Computed values

monoclinic Sr2Ca4Te5Se [C2/m] / DFT-PBEsol / orientationally averaged effective hole mass (harmonic average) 0.326 m_0 / Voigt–Reuss–Hill shear modulus 25.05 GPa / E_Hill 62.21 GPa / frequency of the highest optical mode at Γ in the computed cell 207.5 1/cm / energy relative to the composition-weighted average of SrCa2Te3 and SrCa2Se3 in their Immm forms 8.673 meV/atom / polycrystalline Poisson's ratio ν (Hill average) 0.242
tetragonal Hg2GeSiSb4 [I-4] / DFT-PBEsol / bulk modulus K 50 GPa
Cu3Au-type NbIr3 / DFT (r2SCAN) / mean density of states in a window of roughly ±0.2 eV centred on E_F 0.346 states/eV per atom / average v_F 6.575 10⁵ m/s
tetragonal CaLa2Zn3 intermetallic [P4/mmm] / PET-MAD-S 1.6 (machine-learned potential) / V/N 25.8 Å³ per atom
InSnO3 [P-31m] / HSE06+D3(BJ) / Debye temperature (elastic) 311.2 K
orthorhombic GaAlB2P4 [Amm2] / PET-OMAD-S (machine-learned potential) / lowest zone-center optical phonon frequency (negative if imaginary) 97.82 1/cm / average lattice thermal conductivity at 300 K 63.43 W m-1 K-1 / mean κ_lat of the monoisotopic crystal at T = 300 K 67.12 W m-1 K-1
trigonal LuTiSbO6 [P312], on the lattice of LuHfSbO6 / hybrid DFT (HSE06) / calculated band gap E_g 4.11 eV
rhombohedral cesium sodium lanthanum iodide CsNa2LaI6 [R3] / WC / heat of formation -1.59 eV atom⁻¹
zinc-blende InSb, at 1 GPa / DFT (r2SCAN) / unit-cell parameter a 6.509 angstrom / density 5.699 g cm⁻³ / ⟨d_NN⟩ 2.818 angstrom / shortest bond length from In to its first coordination sphere 2.818 angstrom / longest In–X distance (X = first-shell neighbor) 2.818 angstrom / volume change -2.246 % [measured: InSb (F-43m) at ambient pressure: density 5.8 g/cm³; InSb (zincblende, F-43m) at ambient pressure: a = 6.479 Å]
CaMg2N2 [P-3m1] / HSE06+BSE / BSE refractive index at 589 nm 2.551
C11b FeAl2 / hybrid DFT (HSE06) (remark: doubtful: it includes the strain energy of another functional's geometry) / heat of formation -0.08 eV atom⁻¹ [measured: FeAl2 (P-1): formation enthalpy -18.9 kcal/mol (298 K)]
tetragonal Ba2MgS2I2 [I4/mmm] / DFT (r2SCAN) (remark: without LO-TO splitting) / maximum zone-center phonon frequency (no LO-TO splitting) 340 1/cm
trigonal Ag5Cu intermetallic [P-3m1] / PET-MAD-S 1.6 (machine-learned potential) / Voigt–Reuss–Hill shear modulus 34.57 GPa / E_Hill 92.44 GPa / elastic stiffness coefficient c11 152.3 GPa / elastic stiffness coefficient c12 73.44 GPa / elastic stiffness coefficient c13 60.85 GPa / elastic stiffness coefficient c33 156.6 GPa
CoAl3 [Cmcm] / PBEsol+DMFT / max. long-lived d moment (PM state) 0.105 Bohr magnetons / highest instantaneous on-site magnetic moment of the d electrons 1.349 Bohr magnetons / m*/m_band 1.217
zinc-blende ZnSe [F-43m], +1.5% uniaxial strain along [111] / Stillinger-Weber (force field) / V/N 22.9 Å³ per atom [measured: unstrained ZnSe (F-43m): volume 22.55 Å³/atom (diffraction)]
monoclinic K4Li4TeSe3 [Pm] / DFT (r2SCAN) / density 2.987 g cm⁻³ / ⟨d_NN⟩ 2.869 angstrom / unit-cell parameter a 7.990 angstrom / cell length b 4.626 angstrom / c 8.254 angstrom / conventional-cell β 90.98 degrees
cristobalite-type BAsO4 / hybrid DFT (HSE06) / calculated band gap E_g 6.83 eV
trigonal rubidium scandium mercury bromide RbScHgBr6 [P312] / hybrid DFT (HSE06) / calculated minimum direct band gap 3.229 eV
orthorhombic HfRhNiCu intermetallic [Pmmm] / PET-OMat-S (machine-learned potential) / heat of formation -0.56 eV atom⁻¹
orthorhombic BaCu2GeSe4 [I222] / DFT (r2SCAN) / unit-cell parameter a 6.527 angstrom / cell length b 7.666 angstrom / c 8.360 angstrom / density 5.184 g cm⁻³ / ⟨d_NN⟩ 2.450 angstrom / shortest bond length from Ge to its first coordination sphere 2.380 angstrom [measured: BaCu2GeSe4 (trigonal, P31): density 5.462 g/cm³ (single crystal, from X-ray cell)]
rhombohedral copper aluminum gallium oxide CuAl4GaO8 [R3m] / DFT (r2SCAN) / average electron effective mass 0.36 m_0
TiAu2Sn [P4/mmm] / DFT (LDA) (remark: without LO-TO splitting) / maximum zone-center phonon frequency (no LO-TO splitting) 234 1/cm
tetragonal CrSn2 intermetallic [I4/mmm] / optB88-vdW / V/N 19.2 Å³ per atom [measured: CrSn2 (Fddd): volume 19.60 Å³/atom (diffraction)]
SrCa3Li2 [P4mm] / DFT (r2SCAN) / density 1.614 g cm⁻³ / ⟨d_NN⟩ 3.500 angstrom / unit-cell parameter a 4.063 angstrom / c 13.82 angstrom / average distance from the Li site to its 8 nearest neighbors 3.522 angstrom